Simulation summary

AuCdCuSiSe4 [I-4, tetragonal] / HSE06 / theoretical electronic band gap: 1.0 eV
RbAgPS3 [P21/c] / r²SCAN / theoretical electronic band gap: 2.6 eV
Cu2Hf [I4/mmm, tetragonal] / r²SCAN / theoretical electronic band gap: 0.0 eV
ordered AgInTe0.5S1.5 [C2, monoclinic] / HSE06 / theoretical electronic band gap: 1.3 eV
Bi3Sb [R3m, rhombohedral] / r2SCAN+rVV10 / theoretical electronic band gap: 0.0 eV
orthorhombic ZnSnN2 [Pna21] / HSE06 / theoretical electronic band gap: 1.3 eV
GaScZnO4 [R3m, rhombohedral] / HSE06 / theoretical electronic band gap: 4.2 eV
wolframite indium tantalate [P2/c, monoclinic] / HSE06 / theoretical electronic band gap: 5.3 eV
SnInAgS4 [Imma, orthorhombic] / DD-r2SCANH with spin-orbit coupling / theoretical electronic band gap: 1.6 eV
γ-lithium metaborate / HSE06 / theoretical electronic band gap: 9.2 eV; vs experiment: LiBO2 (P21/c): optical gap = 7.56 eV (vacuum-UV transmission cutoff)
Ag2SiP2 [I-42d, tetragonal] / HSE06 / theoretical electronic band gap: 0.6 eV
orthorhombic silver indium sulfide / HSE06 / theoretical electronic band gap: 1.7 eV; vs experiment: band gap = 1.98 eV (300 K, polarized electroreflectance)
CuPdSbS3 [P212121] / r2SCAN+rVV10 / theoretical electronic band gap: 0.7 eV
Mn7Fe [Fm-3m] / r²SCAN / theoretical electronic band gap: 0.0 eV
Ga2GeSe [I-42d, tetragonal] / DD-RSH-CAM with spin-orbit coupling / theoretical electronic band gap: 1.3 eV
ordered In0.75Ga0.25Sb [I-42m, tetragonal] / HSE06 / theoretical electronic band gap: 0.4 eV
InNaTe2 [I4/mcm, tetragonal] / G0W0 with spin-orbit coupling / theoretical electronic band gap: 1.7 eV
Zn5TeSe4 [P3m1] / G0W0 with spin-orbit coupling / theoretical electronic band gap: 1.5 eV
Sb2Te2S [R-3m, rhombohedral] / HSE06 / theoretical electronic band gap: 0.5 eV
CuP2Se [Pbca, orthorhombic] / HSE06 / theoretical electronic band gap: 1.5 eV
L21 AlNbCo2 / r²SCAN / theoretical electronic band gap: 0.0 eV
cobalt sulfarsenide [Pca21, orthorhombic] / DD-r2SCANH with spin-orbit coupling / theoretical electronic band gap: 1.4 eV; vs experiment: band gap = 0.5 eV (cobaltite)
TlMn2S4 [P2/m] / HSE06 / theoretical electronic band gap: 0.0 eV
Ga2SrSb2O7 [R32, rhombohedral] / HSE06 / theoretical electronic band gap: 4.4 eV